Simulation summary

According to hybrid DFT (HSE06), Ca$_2$O$_3$Zn (P$\bar{3}$m1) has a calculated E$_g$^dir of 4.836 eV.
According to GW (G₀W₀@PBE), AgAuCl$_4$ (C2/m) has a calculated band gap of 2.57 eV.
At the DFT (r2SCAN) level, CaO$_3$Zr (Amm2) (with the lattice vectors of PbZrO$_3$) shows a median energy of optical excitations of 8.121 eV.
At the DFT (r2SCAN) level, Ni3Cu2Zn3 (Immm) (+1.5% biaxial strain in the (001) plane) shows an average DOS within approximately ±0.2 eV of the Fermi level of 0.363 states/eV per atom, a total energy per atom referenced to zero strain of 5.290 meV per atom and an average of the two in-plane principal stresses (tension taken as positive) of 4.678 GPa.
According to EV93, C$_5$Ti$_2$WZr$_2$ (R3m) (R3m atomic arrangement with 12% mixed pairs) has an average DOS within approximately ±0.4 eV of the Fermi level of 0.229 states/eV per atom.
According to DFT (r2SCAN), scheelite-type LuVO4 (I41/a) (+1.6% uniaxial strain along [100]) has a total energy per atom referenced to zero strain of 1.411 meV per atom and a longitudinal stress in uniaxial tension (+) or compression (−) of 2.769 GPa.
According to DFT (PBEsol), Fe$_4$PdSc$_5$ (P4/mmm) has a formation energy from the elements of -0.23 eV per atom.
At the PET-OMat-S (machine-learned potential) level, Co$_4$Ir$_2$MoW (Amm2) shows a volume of 12.8 Å3/atom.
At the DFT-LDA level, AlCu$_4$Li (C2/m) (uniaxial strain ε = -1% along [001]) shows an average DOS within approximately ±0.2 eV of the Fermi level of 0.291 states/eV per atom.
According to HSE06+D3(BJ), N2Se3O (Cc) has a calculated E$_g$^dir of 2.396 eV.
According to hybrid DFT (HSE06), BiInZr$_4$ (Cmmm) ((100) in-plane biaxial strain of +3%) has an average DOS within approximately ±0.2 eV of the Fermi level of 0.365 states/eV per atom.
At the r2SCAN+D3(BJ) level, V3Se2Te4 (P3m1) (spins ferromagnetic) shows a volume of 24.6 Å3/atom.
According to r2SCAN+rVV10, Al$_2$CuNi$_3$ (P3m1) has an average DOS within approximately ±0.2 eV of the Fermi level of 0.678 states/eV per atom.
At the DFT (r2SCAN) level, CuNiP$_2$Sr$_2$ (P$\bar{6}$m2) shows a volume of 20.3 Å3/atom.
At the DFT (r2SCAN) level, Co$_3$Hf$_8$Ni (P4/mmm) ((001) in-plane biaxial strain of +2.25%) shows an average DOS within approximately ±0.4 eV of the Fermi level of 0.837 states/eV per atom, a spin polarization near the Fermi level of -2.32 %, a largest atomic spin magnetic moment of 1.455 Bohr magnetons, a total energy per atom referenced to zero strain of 9.799 meV per atom and an average of the two in-plane principal stresses (tension taken as positive) of 4.031 GPa.
According to r2SCAN+D3(BJ), AgCuMgZn$_6$ (Cm) ((010) in-plane biaxial strain of +0.75%) has an average DOS within approximately ±0.2 eV of the Fermi level of 0.251 states/eV per atom.
According to PBEsol+DMFT, Ni3P (P6322) has a largest persistent d-electron local moment in the paramagnet of 0.042 Bohr magnetons, a largest instantaneous d-shell magnetic moment of 0.988 Bohr magnetons and a quasiparticle mass enhancement factor m*/m$_b$ of 1.397.
According to GFN1-xTB (tight binding), ZrNb2MoS8 (Imm2) has an average DOS within approximately ±0.4 eV of the Fermi level of 0.750 states/eV per atom.
According to hybrid DFT (HSE06), Ca4PbO5 (I4) has a calculated E$_g$^dir of 3.494 eV.
At the DFT (r2SCAN) level, Rh$_6$W$_7$ (R$\bar{3}$m) (with the lattice vectors of Hf$_7$Rh$_6$) shows an average nearest-neighbor distance ⟨d$_{NN}$⟩ of 2.681 angstrom and a d$_{avg}$ (W site to first-shell neighbours) of 3.039 angstrom.
At the GLLB-SC level, As$_4$GeSTe$_6$ (P$\bar{3}$m1) ((0001)-plane biaxial strain: +1.5%, cell clamped out of plane) shows a calculated band gap of 0.43 eV.
At the DFT (r2SCAN) level, LiNaNiO$_2$Rb (I$\bar{4}$m2) shows a formation energy from the elements of -1.19 eV per atom.
According to DFT (r2SCAN), C$_4$SiTa$_2$Zr$_4$ (C2/m) (4 GPa) has a volume of 14.3 Å3/atom.
At the DFT (r2SCAN) level, Cu$_3$MnSe$_2$Te$_2$ (Cmm2) shows a formation energy from the elements of -0.28 eV per atom.
According to optB88-vdW, Ge$_3$Ni$_2$PdPtSi (Pm) (uniaxial strain ε = -1.6% along [001]) has a volume of 15.2 Å3/atom.
At the DFT (r2SCAN) level, BiCa$_5$O$_2$P (Cm) shows a threshold energy for strong absorption (10 per micrometer) of 2.381 eV, a reflectivity R(λ = 589 nm) of 27.30 %, a refractive index n (λ = 589 nm) of 3.175, an extinction coefficient k at 589 nm of 0.197, a refractive index n (λ = 193 nm) of 1.425 and an extinction coefficient k at 193 nm of 1.553.
At the DFT (PBEsol) level, SbTe$_2$Tl (R$\bar{3}$m) (4.5 GPa) shows a volume of 29.4 Å3/atom. Experiment gives SbTe2Tl (R-3m) at ambient pressure a volume of 32.93 Å³/atom (diffraction).
According to MACE-MPA-0 (machine-learned potential), Au$_4$Mg$_3$Nb (P4/mmm) has a lowest zone-center optical phonon frequency (negative if imaginary) of 45.99 cm⁻¹.
At the DFT (r2SCAN) level, As$_6$Ba$_3$HfZr$_2$ (C2/m) shows a formation energy from the elements of -1.32 eV per atom.
According to RPA@r2SCAN, HfPdSc$_2$ (P4/mmm) has a formation energy from the elements of -0.40 eV per atom.
At the r2SCAN+D3(BJ) level, C16H24B2P2 (P-1) shows a volume of 9.3 Å3/atom. When C16H24B2P2 (P-1) is measured, the volume is 9.55 Å³/atom (99 K, diffraction).
At the HISS level, C$_5$FeO$_5$ (C2/c) ((001) in-plane biaxial strain of +1%) shows a calculated E$_g$^dir of 5.474 eV.